Simulation summary

## monoclinic ordered HfPtSe$_{2.5}$Te$_{1.5}$ (space group Pm)
rev-vdW-DF2 results
D(E) averaged from about 0.4 eV below to about 0.4 eV above E$_{F}$: 0.272 states/eV per atom

## rhombohedral Al2 Co1 Cu4 (space group R-3m)
PBEsol+DMFT results
max. long-lived d moment (PM state): 0.288 Bohr magnetons
maximum equal-time d-shell moment: 1.369 Bohr magnetons
mass enhancement factor: 1.340

## orthorhombic Ce3 Ge2 Pt4 Si2 (space group Immm)
PET-OMat-S (machine-learned potential) results
ΔH$_{f}$: -1.1 eV/atom

## monoclinic ordered Sr$_{0.5}$Ca$_{0.5}$PdAl$_{2}$Si (space group C2), (100) plane strained biaxially by -1.2%
r2SCAN results
longest Ca–neighbour distance in the first coordination sphere: 3.548 Å
out-of-plane strain ε$_{⊥}$ for the (100) orientation: 1.144 %

## VSnS3Se (space group Ima2), -2% biaxial strain in the (001) plane
PET-OMat-S (machine-learned potential) results
strain energy per atom: 3.321 meV/atom
average in-plane normal stress (+ tensile, − compressive): -1.216 GPa

## thiourea (CH$_{4}$N$_{2}$S) (space group Pnma), at 2 gigapascals
vdW-DF results
remark: doubtful
directional harmonic mean hole mass ⟨1/m$_{h}$*⟩⁻¹: 1.166 m_0

## Ag2Cr3TaS8 (space group R-3m), spins 120° order
LDA results
magnetization M: 0.0 μB per atom

## orthorhombic ordered CdS$_{0.25}$Se$_{0.5}$Te$_{0.25}$ (space group Pmm2), at 2 gigapascals
r2SCAN results
effective mass of electrons: 0.10 m_0

## Ni6Ge2Si (space group P-62m)
PET-OMat-S (machine-learned potential) results
elastic modulus C$_{44}$: 91.92 GPa
Poisson's ratio (Voigt–Reuss–Hill average): 0.378
longitudinal acoustic velocity (polycrystalline average): 4.858 km s⁻¹
aggregate shear-wave velocity V$_{S}$: 2.156 km s⁻¹
Debye temperature from elastic wave velocities: 318.7 K

## tetragonal Ag1 Al4 Cu1 Ni6 (space group I4/mmm)
vdW-DF2 results
ΔH$_{f}$: -0.4 eV/atom

## tetragonal Au4 Mg3 Nb1 (space group P4/mmm)
PBEsol results
K$_{0}$: 113 GPa

## tetragonal Ag8 La10 Li1 Zn1 (space group I4/mmm)
SevenNet-0 (machine-learned potential) results
lowest optical phonon frequency at Γ (imaginary shown as negative): 20.17 cm-1

## orthorhombic C1 Si5 (space group C222), (010) plane strained biaxially by +4.5%
GFN1-xTB (tight binding) results
volume: 19 Å³/atom

## tetragonal Al1 La2 O6 Sc1 (space group I4/m)
HSE06+BSE results
refractive index at 589 nm including excitonic effects: 2.135

## ZrCo2Sb2 (space group P-3m1)
revTPSS results
D(E) averaged from about 0.2 eV below to about 0.2 eV above E$_{F}$: 0.760 states/eV per atom

## monoclinic S4 Te2 V1 Zr2 (space group Cm), +1.5% [010]/[001] shear strain
r²SCAN+D3(BJ) results
magnetization M: 0.1 μB per atom

## tetragonal Hf4 N4 Zr1 (space group I4/m)
HISS results
D(E) averaged from about 0.2 eV below to about 0.2 eV above E$_{F}$: 0.290 states/eV per atom

## monoclinic O8 Pb1 S2 (space group C2/m)
r²SCAN+rVV10 results
median ħω of optical transitions: 6.436 eV

## trigonal ordered Sn$_{2}$PbS$_{0.5}$Te$_{2.5}$ (space group P3m1), under uniaxial strain of +3% in the [11-20] direction
r2SCAN results
volume: 33 Å³/atom

## cubic Ir1 Sn2 (space group Fm-3m)
PET-MAD-S 1.6 (machine-learned potential) results
volume: 22 Å³/atom
lab value: volume 21.22 Å³/atom (diffraction)

## orthorhombic Be1 Se2 (space group Pnnm)
PET-MAD-S 1.6 (machine-learned potential) results
ΔH$_{f}$: -0.3 eV/atom

## tetragonal ordered Mg$_{2}$PBr$_{0.5}$Cl$_{0.5}$ (space group I-4)
r2SCAN results
mass density: 2.204 g/cm^3
mean nearest-neighbour distance: 2.498 Å
a-axis lattice constant: 5.819 Å
lattice parameter c: 12.22 Å
mean bond length between the Mg site and its 2 nearest neighbours: 2.428 Å

## Ba2Zn7Ga (space group P-4m2)
PET-OMat-S (machine-learned potential) results
ΔH$_{f}$: -0.2 eV/atom

## monoclinic Ag1 Al1 Cd1 Te3 (space group Cm), (001) plane strained biaxially by +1.6%
PBEsol results
effective mass of electrons: 0.08 m_0